compound & space group & system & method & volume [Å³ per atom] & measured \\
\hline
CdZn9 & Amm2 & at 2.5 GPa & PET-OMat-S (machine-learned potential) & 15.3 & - \\
NbZr2TiSi4 & Pmm2 & - & PBE & 16.7 & - \\
Na2CoGaO4 & P-3m1 & at 10 GPa & MACE-MPA-0 (machine-learned potential) & 9.7 & - \\
SnGeSe2 & R-3m & - & LDA & 23.3 & - \\
NbAl12 & Im-3 & - & PBEsol & 17.0 & - \\
AlInN2 & Cm & uniaxial strain ∥ [010]: -2.25% & PET-OMat-S (machine-learned potential) & 13.0 & - \\
MoWO6 & Imma & - & MACE-MPA-0 (machine-learned potential) & 14.6 & - \\
SnF2 & P42/mnm & - & PBEsol & 18.9 & SnF2 (P212121): volume = 18.11 Å³/atom (diffraction) \\
BiKO2 & R-3m & external pressure of 2.5 GPa & PET-OMat-S (machine-learned potential) & 17.4 & BiKO2 (C2/c) at ambient pressure: volume = 18.92 Å³/atom (diffraction) \\
WTaS2Se2 & P3m1 & - & PBE+D3(BJ) & 19.3 & - \\
TiPbO3 & Amm2 & - & PBE & 13.1 & TiPbO3 (P4mm): volume = 12.62 Å³/atom (298 K, diffraction) \\
CuAu-type GaInP2 & - & - & MACE-MPA-0 (machine-learned potential) & 23.8 & - \\
Mo2WN3 & Cmc21 & biaxial ε_∥ = -0.75%, (001) plane & PBEsol & 9.8 & - \\
Ge11Si & Cm & - & PBEsol & 22.7 & - \\
Al2MgO4 & R3m & - & SevenNet-0 (machine-learned potential) & 9.7 & Al2MgO4 (Fd-3m): volume = 9.87 Å³/atom (diffraction) \\
ZnTe & P63mc & uniaxial strain ∥ [0001]: +0.5% & PET-MAD-S 1.6 (machine-learned potential) & 28.6 & unstrained ZnTe (F-43m): volume = 28.22 Å³/atom (diffraction) \\
TiO2 & R-3m & - & PBE & 24.7 & TiO2 (P42/mnm): volume = 10.39 Å³/atom (diffraction) \\
ZrTaMn & Imma & - & PBE & 17.4 & - \\
RhLaSi3 & I4mm & - & rev-vdW-DF2 & 18.3 & - \\
TiMoN2 & P63/mmc & at 8 GPa & PBEsol & 9.4 & - \\
Cu3SmBa2O7 & Pmmm & biaxial ε_∥ = +1.2%, (001) plane & PBEsol & 13.3 & unstrained Cu3SmBa2O7 (Pmmm): volume = 13.57 Å³/atom (diffraction) \\
SrTiO3 & R3m & - & rigid-ion Morse (force field) & 12.1 & SrTiO3 (Pm-3m): volume = 11.91 Å³/atom (diffraction) \\
SnGe5N8 & Pm & biaxial ε_∥ = -2.4%, (001) plane & PBEsol & 12.6 & - \\
YSc2N3 & C2/m & - & SevenNet-0 (machine-learned potential) & 12.7 & - \\